Calculated properties

With HSE06@PBE, we obtain for barium aluminum tantalate (Ba₂AlTaO₆) in #123 (under +1.8% shear between [100] and [001]) a calculated minimum direct energy gap of 3.156 eV.
Calculations on Al6Sb5As in Pm (+1.5% uniaxial strain along [100]) with HSE06@PBE yield a calculated minimum direct energy gap of 1.309 eV.
With HSE06@PBE, we obtain for ZrAl₂CaO₆ in #155 (4.5 GPa) a calculated minimum direct energy gap of 5.746 eV.
Calculations on InAgGe₂O₆ in #148 with HSE yield a calculated minimum direct energy gap of 2.870 eV.
With HSE06@PBE, we obtain for ordered Mg₀.₅Zn₀.₅SnO₃ in #146 (+2% (0001) biaxial strain) a calculated minimum direct energy gap of 3.657 eV.
With LDA, we obtain for ordered PbS₀.₂Se₀.₈ in #71 a calculated minimum direct energy gap of 0.317 eV.
Experimentally, C (diamond) has a smallest direct gap of 7.3 eV (E0' transition). Calculations on C in R-3 with LDA yield a calculated minimum direct energy gap of 4.752 eV.
As measured, unstrained TiO2 (rutile, P42/mnm) has a smallest direct gap of 3.2 eV. Calculations on rutile titanium dioxide (+3.6% biaxial strain parallel to (001), zero out-of-plane strain) with GGA-PBEsol yield a calculated minimum direct energy gap of 1.904 eV.
With TPSS, we obtain for B3N2P in Cm (+2.4% uniaxial strain along [010]) a calculated minimum direct energy gap of 1.729 eV.
With r²SCAN, we obtain for hafnium germanate (HfGeO₄) in #115 a calculated minimum direct energy gap of 1.463 eV.
In the lab, Ga0.75Al0.25N (alloy, P63mc) shows a band gap of 3.95 eV (film, 106 nm, 300 K, spectroscopic ellipsometry). With GW (G0W0@PBEsol), we obtain for ordered Ga₀.₇₅Al₀.₂₅N in #215 (+1% axial strain in the [111] direction) a calculated minimum direct energy gap of 3.588 eV.
With GGA-PBEsol, we obtain for ordered In₀.₆Al₀.₄As in #8 (+1.5% (001) biaxial strain) a calculated minimum direct energy gap of 0.340 eV.
Measurements on Bi2O3 (β, tetragonal, P-421c) find a band gap of 2.58 eV. Calculations on ε-bismuth oxide in #56 with HSE06@PBE yield a calculated minimum direct energy gap of 3.323 eV.
Calculations on delafossite CuYO2 in R-3m (+4.5% shear strain between [0001] and [1-100]) with GLLB-SC yield a calculated minimum direct energy gap of 5.337 eV.
With HSE03, we obtain for BaZnOSe in Pm (+3% biaxial strain in the (001) plane) a calculated minimum direct energy gap of 1.895 eV.
Calculations on ordered BaS₀.₅Te₀.₅ in #166 (-1.5% (0001) biaxial strain) with WC yield a calculated minimum direct energy gap of 1.769 eV.
Calculations on ordered Ga₀.₅Al₀.₅As₀.₅Sb₀.₅ in #156 with PBE0 yield a calculated minimum direct energy gap of 1.322 eV.
With PBE0@PBE, we obtain for Sn₃Hf₃N₈ in #166 a calculated minimum direct energy gap of 3.679 eV.
With GGA-PBEsol, we obtain for Tl2IBr in P4/mmm a calculated minimum direct energy gap of 1.423 eV.
Calculations on WSnS₅ in #5 (under +4.5% shear between [010] and [100]) with HSE06@PBE (remark: doubtful: the cells may differ in a second way, such as a distortion that only some of them made, so their differences needn't come from the stated change) yield a calculated minimum direct energy gap of 1.158 eV.
Calculations on zirconium silicate (ZrSiO₄) in #18 with r2SCAN+rVV10 yield a calculated minimum direct energy gap of 3.769 eV.
With PBE0@PBE, we obtain for ordered Ge₀.₂₅Si₀.₇₅ in #44 (+1% (010) biaxial strain) a calculated minimum direct energy gap of 1.730 eV.
With r²SCAN, we obtain for CaCNSb in R3m (at 1 GPa) a calculated minimum direct energy gap of 0.816 eV.
Calculations on B₆N₅As in #8 with HSE yield a calculated minimum direct energy gap of 2.173 eV.
When PbTe (Fm-3m) is measured, the smallest direct gap is 0.32 eV (rocksalt, 300 K). With PBEsol0, we obtain for rocksalt lead telluride a calculated minimum direct energy gap of 1.497 eV.
Calculations on Hf2ZrTiO8 in Pm (-3.6% uniaxial strain along [001], other dimensions held) with MS2 yield a calculated minimum direct energy gap of 3.534 eV.
Measurements on ZrO2 (monoclinic, P21/c) find a smallest direct gap of 5.3 eV (electron energy loss spectroscopy). Calculations on zirconia (ZrO₂) in #12 with PBE0@PBE yield a calculated minimum direct energy gap of 7.392 eV.
With PBE+D3, we obtain for AlPbS₂F in #123 (under +6.75% shear between [001] and [100]) a calculated minimum direct energy gap of 0.638 eV.
Calculations on GeHf₅N₈ in #6 with PBE0 yield a calculated minimum direct energy gap of 3.126 eV.
In the lab, GaN (F-43m) shows a band gap of 3.24 eV (zincblende, 300 K, direct). Calculations on zincblende gallium nitride with HSE yield a calculated minimum direct energy gap of 2.847 eV.
Experimentally, SiO2 (P42/mnm) at ambient pressure has an optical gap of 8.75 eV (single crystal, 290 K, optical absorption threshold). Calculations on beta-cristobalite silica in #122 (5 GPa) with HSE06@PBE yield a calculated minimum direct energy gap of 8.175 eV.
Calculations on ordered Mg₀.₄Zn₀.₆Se in #160 with LAK yield a calculated minimum direct energy gap of 2.446 eV.